TiO$_{2}$ (space group P3$_{2}$21) was studied in HSEsol, where its calculated minimum vertical band gap equals 5.123 eV. Experiment gives TiO2 (anatase, I41/amd) a smallest direct gap of 3.98 eV (experiment quoted from earlier work).

Within r2SCAN+rVV10, TiS$_{2}$ (space group P$\bar{3}$m1) ((0001) in-plane biaxial strain of -1.5%) is found to have a volume of 19 Å³ per atom. As measured, unstrained TiS2 (P-3m1) has a volume of 18.96 Å³/atom (diffraction).

Within DFT (LDA), LiAlO$_{2}$ (space group P4mm) (at the lattice parameters of LiGaO$_{2}$) is found to have a calculated minimum vertical band gap of 1.273 eV.

Within DFT (r2SCAN), Ti3Ta3Al2C4 (space group P3m1) is found to have a density of states within about 0.4 eV of the Fermi energy of 0.331 states/eV per atom.